{"compound": "Ba2Pd3P", "space_group": "Pmm2", "method": "MS0", "remark": "doubtful: it includes the strain energy of another functional's geometry", "formation energy from the elements [eV atom⁻¹]": -0.7}
{"compound": "ZnNa2GeTe4", "space_group": "I-4, no. 82", "method": "DFT (PBEsol)", "formation energy from the elements [eV atom⁻¹]": -0.4}
{"compound": "K4H2O2BrCl", "space_group": "Pm", "method": "SevenNet-l3i5 (machine-learned potential)", "formation energy from the elements [eV atom⁻¹]": -1.6}
{"compound": "LaPd2Pt2Ag intermetallic", "space_group": "Imm2, no. 44", "method": "SevenNet-0 (machine-learned potential)", "formation energy from the elements [eV atom⁻¹]": -0.6}
{"compound": "CuCaAsN", "space_group": "P4/nmm, no. 129", "method": "BEEF-vdW", "formation energy from the elements [eV atom⁻¹]": -0.5}
{"compound": "Ba2SrY", "space_group": "Cmmm", "method": "OFR2", "remark": "doubtful: it includes the strain energy of another functional's geometry", "formation energy from the elements [eV atom⁻¹]": 0.2}
{"compound": "Al5InP4As2", "space_group": "P3m1, no. 156", "method": "PET-OMat-S (machine-learned potential)", "formation energy from the elements [eV atom⁻¹]": -0.5}
{"compound": "Sc2Te3", "space_group": "R-3c", "method": "AM05", "remark": "doubtful: it includes the strain energy of another functional's geometry", "formation energy from the elements [eV atom⁻¹]": -1.2}
{"compound": "ordered Cd0.6Hg0.4S", "space_group": "R3m, no. 160", "method": "DFT-LDA", "remark": "doubtful: it includes the strain energy of another functional's geometry", "formation energy from the elements [eV atom⁻¹]": -0.5}
{"compound": "TeSe2", "space_group": "C2, no. 5", "method": "RPA@r2SCAN", "formation energy from the elements [eV atom⁻¹]": 0.0}
{"compound": "AuRbTeSe2", "space_group": "C2/c, no. 15", "method": "PBEsol+D3(BJ)", "formation energy from the elements [eV atom⁻¹]": -0.4}
{"compound": "InPd", "space_group": "P63/mmc", "experiment": "InPd (Pm-3m): formation enthalpy -122.8 kJ/mol (powder, 320 K, liquid-tin solution calorimetry)", "method": "r2SCAN+rVV10", "formation energy from the elements [eV atom⁻¹]": -0.5}